First-principles data

formula  symmetry  case  method  remark  result  measured
SrTiO₃ (perovskite, 4 f.u. cell, 3 Ba in place of Sr)  -  lowest arrangement found, (001) film at -3% biaxial strain, space group P4mm  DFT-PBEsol  not checked against measurements; for one orientation of the dopants  lowest zone-center optical phonon (20-atom cell, no LO-TO splitting) 100 cm-1; highest zone-center optical phonon (20-atom cell, no LO-TO splitting) 818 cm-1  -
amorphous MoO₃ with 4.1 × 10¹⁴ OH/cm² (model of Mo native oxide)  -  reaction hexyne → C6H9* + H* (by C-H scission; hexyne = 3-hexyne), in-plane cell area 1.46 nm²  r2SCAN+rVV10  one patch of a glass that a learned potential made; other bonds change too  length of the new H-O bond in the product 1.01 Å; length of the new C-O bond in the product 1.47 Å  -
α-quartz SiO2  P3221  Zr on Si's site, net spin 0 μB at charge 0 and 1 μB at charge -1  DFT-HSE06  the same atoms are lower as another defect; from an extrapolated curve; such values missed their lab check  relaxation energy (charge -1, from the geometry of charge 0) 1.59 eV; Huang Rhys factor (charge -1, from the geometry of charge 0) 50  -
orthorhombic hafnium silicide (HfSi₂)  Cmcm  chemical (antisite) disorder, degree of long-range order η = 0.76, 1 for perfect order, 0 for a random alloy  DFT-PBEsol  the lattice partly rebuilt itself on relaxing  density of states at the Fermi level 0.33 states/(eV atom); energy above the perfect crystal 0.220 eV/atom  -
O vacancy near the nitrided SiO₂/4H-SiC interface (polar faces)  -  2.3 Å into the amorphous SiO2 from interface 2, the C face, (000-1), of 4H-SiC against nitrided SiO2, at a site bonded to 2 Si, Fermi level at the VBM of 4H-SiC, against O2 molecules  HISS  one site in one model; not checked against measurements  formation energy (charge +1) 4.96 eV; formation energy (charge 0) 6.06 eV  -
an isolated pair of neutral F and Ca atoms  -  lowest electronic state found, head-on collision, by centre-of-mass energy  scalar-relativistic ωB97M-V  not checked against measurements  distance of closest approach (at 1000 eV) 0.3718 Å; distance of closest approach (at 3000 eV) 0.2278 Å  -
the gas-phase dissociative ionization e⁻ + ZrF4(CO) → ZrF4⁺ + CO + 2 e⁻  -  -  r2SCAN-D4//ωB97X-D3(BJ)  not checked against measurements  thermochemical threshold energy at 0 K 13.75 eV  -
amorphous oxide with a metal composition of In:Ga:Zn = 10:1:1  -  O atom (bonded to 2 In and 1 Zn; 3.22 Å from the defect) at an O vacancy (charge +2; the missing O was bonded to 3 In; nearest metals In at 2.3 Å, In at 2.5 Å, In at 3.0 Å, In at 3.2 Å and In at 3.5 Å)  DFT-r2SCAN  such values missed their lab check; a learned potential made the glass  quadrupole coupling C_Q of ¹⁷O 4.42 MHz; field-gradient asymmetry η 0.56  -
β-Ga₂O₃  C2/m  nearest-neighbor V(O)–V(O) pair, lowest-energy structure taken separately for each charge  DD-r2SCAN  not checked against measurements  lowest principal value of the elastic dipole (positive if it expands the crystal) (charge 0) -21.1 eV; middle principal value of the elastic dipole (positive if it expands the crystal) (charge 0) -3.2 eV; highest principal value of the elastic dipole (positive if it expands the crystal) (charge 0) 1.3 eV  -
H-terminated Si(100)-(2×1), one H per surface dimer atom  -  reaction Si-H* + SiH3Cl → Si-SiH2Cl* + H2, 1.18 nm² slab cell, gas phase at 10 Pa  transition-state theory on r2SCAN+rVV10  this method missed its lab check on sticking probabilities; with estimated vibrations  log10 of the net rate per site in s⁻¹, ignoring competing reactions (150 °C) -19.3; log10 of the net rate per site in s⁻¹, ignoring competing reactions (250 °C) -15.3; log10 of the net rate per site in s⁻¹, ignoring competing reactions (350 °C) -12.6; log10 of the net rate per site in s⁻¹, ignoring competing reactions (450 °C) -10.6  -
amorphous Si₃N₄ with NH₂ and NH surface densities of 4.3 and 4.3 nm⁻², respectively  -  Si atom (in F3Si; bonded to 3 F, and to N of the surface) of reacted SiF4 (split into F3Si (on N) and F (on Si)), adsorbed at a surface density of 0.86 × 10¹⁴ per cm²  r2SCAN+rVV10  one small patch, and a learned potential made the glass; the surface is metastable, as it has a lower form; other products may be lower  shortest bond length Si-F 1.58 Å; longest bond length Si-F 1.59 Å; bond length Si-N (to the surface) 1.67 Å; height above the adsorbate-free surface's top heavy atom 1.1 Å  -
wurtzite AlN with Sr on 8.33% of the cation sites and Ti on 8.33% of the cation sites  -  stress-free, one quasi-random Al40Sr4Ti4N48 cell  DFT-PBEsol  -  longitudinal sound speed along c at open circuit 9.19 km/s  -
scission of surface-bound BHN(CH₃)₂ into surface-bound N(CH₃)₂ and BH on Mo(111)  -  -  harmonic transition-state theory on RPBE//rev-vdW-DF2  -  log10 of the forward rate constant in s⁻¹ (200 °C) 7.1; log10 of the forward rate constant in s⁻¹ (300 °C) 8.2; log10 of the forward rate constant in s⁻¹ (400 °C) 8.9; log10 of the backward rate constant in s⁻¹ (300 °C, per site at unit coverages) 7.3  -
In-Zn-O in the amorphous phase (In:Zn at. ratio 1:3)  -  O atom (bonded to 4 In; 3.14 Å from the defect) at an O vacancy (charge 0; the missing O was bonded to 2 In and 2 Zn; nearest metals Zn at 1.6 Å, Zn at 1.8 Å, In at 1.9 Å, In at 2.8 Å and Zn at 2.9 Å)  HSE06 on r2SCAN geometries  such values missed their lab check; a learned potential made the glass  quadrupole coupling C_Q of ¹⁷O -1.92 MHz  -
the gas-phase dissociative electron attachment e⁻ + BHI2 → BHI + I⁻  -  -  r2SCAN-D4//ωB97X-D3(BJ)  not checked against measurements  thermochemical threshold energy at 0 K 0.42 eV  -
hexagonal Ru  P6₃/mmc  antimony on the ruthenium site at the prism-plane a-type edge dislocation, 1/3⟨11-20⟩(11̄00) slip system, line direction ξ = [0001], 1 defect per 8.5 Å of line length  r2SCAN on PBEsol geometries  this method missed its lab check in other metals  binding energy to the dislocation (positive if they attract) 1.93 eV  -
the gas-phase dissociative electron attachment e⁻ + ZrF4(PH3) → ZrF3(PH3) + F⁻  -  -  B2GP-PLYP-D3(BJ)//ωB97X-D3(BJ)  not checked against measurements  thermochemical threshold energy at 0 K 3.37 eV  -
surface reaction ScBr₃(ads) + H(ads) → ScBr₂(ads) + HBr(ads) on Al/Sc-terminated Al₃Sc(111)  -  -  rev-vdW-DF2  this method missed its lab check; no saddle, and the path may rise further; the top lies below the separated reactants or products  energy of the proposed path's top above the separately adsorbed reactants 2.44 eV  -
clean TiN(100) surface with an adsorbed Ir_3 cluster  -  most stable three-dimensional or standing geometry  r2SCAN+rVV10  -  shortest Ir-Ir distance within the cluster 2.38 Å; shortest distance to a surface N atom 1.96 Å; net Bader charge on the cluster -1.30 e; net Hirshfeld spin moment on the cluster 0.0 μB; adhesion energy against the free cluster frozen in this shape (positive if bound) 8.77 eV  -
N on O's site in amorphous In-Ga-Zn oxide (In:Ga:Zn = 1:4:1)  -  at an O site originally bonded to Ga at 1.81 Å, Ga at 1.91 Å, In at 2.12 Å, Fermi level at the conduction band minimum, against ½N2 and ½O2  HISS  a learned potential made the glass; not checked against measurements, and a related check on crystals missed; a single hole may be bound too weakly; one site in one model  formation energy (charge 0) 4.71 eV  -
hexagonal lutetium silver silicide (LuAgSi)  P6̄2m  -  DFT-r2SCAN  -  lattice constant a 6.907 Å; lattice constant c 4.108 Å  a = 6.923, c = 4.11 Å
fluorite CaF₂  -  La(Ca) defect, lowest-energy structure taken separately for each charge  DFT-HSE06  the supercell may bias an open shell's anisotropy; not checked against measurements  transition level above the valence band top at a hydrostatic volume change of -1.5% (+1/0) 8.611 eV; transition level above the valence band top at a hydrostatic volume change of +1.5% (+1/0) 8.565 eV; transition level above the valence band top at -2% biaxial strain in the (001) plane in the most favourable orientation (+1/0) 8.530 eV; transition level above the valence band top at +2% biaxial strain in the (001) plane in the most favourable orientation (+1/0) 8.371 eV; transition level above the valence band top at -1% strain under uniaxial stress along [110] in the most favourable orientation (+1/0) 8.583 eV; transition level above the valence band top at +1% strain under uniaxial stress along [110] in the most favourable orientation (+1/0) 8.562 eV  -
As dangling bond backed by one As atom, one Ga atom and one In atom near the Al₂O₃ interface with the As-terminated (001) face of In₀.₅Ga₀.₅As  -  1.4 Å into the In0.5Ga0.5As from interface 2, the lower As-terminated (001) face of In0.5Ga0.5As against Al2O3, total charge 0, reaction: As• + H2 → As-H + H  RPBE  one path at one site in one model; a route with other bond changes is lower; the released atom ends up bonded, not free; a doubtful saddle; no saddle lies above both ends; not checked against measurements  energy of the transition state relative to the neutral dangling bond alone and H2 in the gas 1.03 eV  -
cubic NiAl intermetallic  Pm3̄m  freestanding (100) thin film (t = 0.72 nm), 5 atomic layers, Al-terminated on both sides, ordered Cl adlayer of 6.1 atoms/nm² on the top surface, T = 300 K, transport along [010]  RPBE on rescaled r2SCAN geometries  not checked against measurements  ballistic conductance per width 7.54 G₀/nm; ballistic conductance per cross-sectional area 0.802 ×10¹⁵ S/m²; ratio to the bulk's ballistic conductance per area 0.831; ratio to the bulk's conductivity (at the same constant relaxation time) 0.837  -
In-Ga-O in the amorphous phase (In:Ga at. ratio 1:2)  -  O atom (bonded to 3 Ga; 2.59 Å from the defect) at interstitial H (charge -1; as H on metal; nearest metals In at 1.8 Å, Ga at 2.1 Å, Ga at 3.1 Å, Ga at 3.4 Å and Ga at 3.7 Å)  HSE06 on r2SCAN geometries  such values missed their lab check; a learned potential made the glass; usually not the lowest form at this charge  quadrupole coupling C_Q of ¹⁷O 5.34 MHz  -
4H-SiC  -  Ta(Si) defect, 4H structure, k site of the Si sublattice, defect charge +1  HSE06 (partly with r2SCAN force constants) + T-matrix  not checked against measurements; the defect's scattering is probably a little low; a weak resonance can come from the cell's size; from a small supercell, whose images affect the defect strongly  resonant phonon-scattering frequency 3.5 THz  -
reaction MnI(CO)₂(g) + e⁻ → Mn(CO)₂⁻(g) + I(g)  -  -  r2SCAN-D4//ωB97X-D3(BJ)  not checked against measurements; a ground state's spin is unsure  thermochemical threshold energy at 0 K 1.90 eV  -
gaseous Sn(O)Me⁻  -  singlet, anion of: methyloxotin  ωB97X-D3(BJ)  -  Hirshfeld charge on the Sn atom 0.00 e; Hirshfeld charge on the O atom -0.66 e; Hirshfeld charge on the methyl ligand -0.34 e  -
amorphous oxide with a metal composition of In:Ga:Zn = 4:2:3  -  Zn atom (bonded to 4 O at 1.93 to 1.99 Å), non-defective cell, melt-quench realization 4  r2SCAN with semicore states  such values missed their lab check; a learned potential made the glass  quadrupole coupling C_Q of ⁶⁷Zn 21.1 MHz  -
Si dangling bond with two Si back bonds and one O back bond near the Si(001)/HfO₂ interface after F addition  -  d = 0.6 Å into Si, interface 2: lower Si(001)/HfO₂  DFT-HSE06  one site in one model; shallow levels aren't counted; a lower structure may be missing  stable charge across the gap of Si 0.00 e  -
second intermediate in the aqueous cleavage of the Ti-O bond of Ti(OH)3-OSi(OH)3 (a cluster model of a silicate of Ti) by HF  -  3 further explicit waters, etchant at 1 mol/L, a path on which the metal first binds the new group; at this point: with the bond whole and a new group other than water on the metal  B3LYP-D4/C-PCM  -  Ti-O distance (bond to the leaving group) 2.130 Å; Ti-F distance (new bond) 1.860 Å; angle between the new bond and the bond to the leaving group 156 degrees  -
pristine W(110)  -  reaction Hf(NMe2)4 → C8H23HfN4* + H* (by C-H scission; Hf(NMe2)4 = tetrakis(dimethylamido)hafnium) at a full inhibitor layer of ethanethiol (bound by EtSH → C2H5S* + ½ H2; 6.1 per nm²), less one molecule per cell,, 1.48 nm² slab cell, gas phase at 10 Pa  transition-state theory on rev-vdW-DF2//r2SCAN+rVV10  not checked against measurements; the inhibitors move aside, over an unknown barrier; with estimated vibrations  Arrhenius activation energy of the reaction from the adsorbed state (250 °C) 0.88 eV; log10 of the rate constant of the reaction from the adsorbed state in s⁻¹ (250 °C) 0.0; log10 of the reverse rate constant in s⁻¹ (250 °C) 3.5; log10 of the reaction probability per collision (250 °C) -15.6  -